At the HSE06 level, orthorhombic Sc₂TiTe₄ in No. 65 shows a net magnetization of 0.23 μB/atom. At the GFN1-xTB (tight binding) level, rutile-type RuO₂ (-2.25% biaxial strain in the (001) plane, other dimensions held) (remark: without LO-TO splitting) shows a highest phonon wavenumber at q = 0 (without LO–TO splitting) of 605 1/cm. In experiments on unstrained RuO2 (rutile, P42/mnm), the highest zone-centre phonon is 716 cm⁻¹ (single crystal, B2g, highest of Raman-active modes only, Raman scattering). At the PBEsol level, tetragonal ZnHg₂Te₃ in No. 119 shows an elastic stiffness c44 of 23.42 GPa, a ν_VRH of 0.335, a v_L (polycrystal) of 3.016 km s⁻¹, a polycrystalline transverse sound velocity of 1.503 km s⁻¹ and a Debye temperature derived from elastic moduli of 157.8 K. At the LMBJ level, monoclinic AgZn₂AlSO₃ in No. 8 shows an effective mass of electrons of 0.34 m_0. According to SOGGA, Rh5PtAu2Zn4 in I4/mmm has a ΔE_f of -0.17 eV atom⁻¹. According to OFR2, Ta3Cr in P4/mmm has a calculated energy band gap of 0.00 eV. At the r2SCAN level, BaZrAsPO8 in Cm (-2.4% biaxial strain in the (001) plane) shows a cell parameter a of 8.375 angstrom, a lattice constant b of 5.333 angstrom, a cell parameter along the c axis of 8.090 angstrom, a mass density of 4.262 g/cc, a ⟨d_NN⟩ of 1.734 angstrom and a shortest center-to-vertex distance in the Zr coordination polyhedron of 2.027 angstrom. According to EAM (force field), TiAl2 in Cmmm (-2% biaxial strain in the (100) plane) has a mean atomic volume of 16.3 Å^3/atom. Measurements on unstrained TiAl2 (Cmmm) find a volume of 16.09 Å³/atom (diffraction). According to r2SCAN, orthorhombic HfTiC in No. 31 has a mean atomic volume of 14.8 Å^3/atom. At the PBEsol level, trigonal RbScZnBr₆ in No. 149 shows a compression modulus of 15 GPa. At the HSE06 level, monoclinic Pb₄Se₂STe in No. 8 (+2% uniaxial strain along [001], other dimensions held) shows a ⟨d_NN⟩ of 2.971 angstrom, a shortest center-to-vertex distance in the S coordination polyhedron of 2.838 angstrom and a longest center-to-vertex distance in the S coordination polyhedron of 3.215 angstrom. At the PBEsol level, tetragonal YScS₂ in No. 123 shows a calculated energy band gap of 0.00 eV.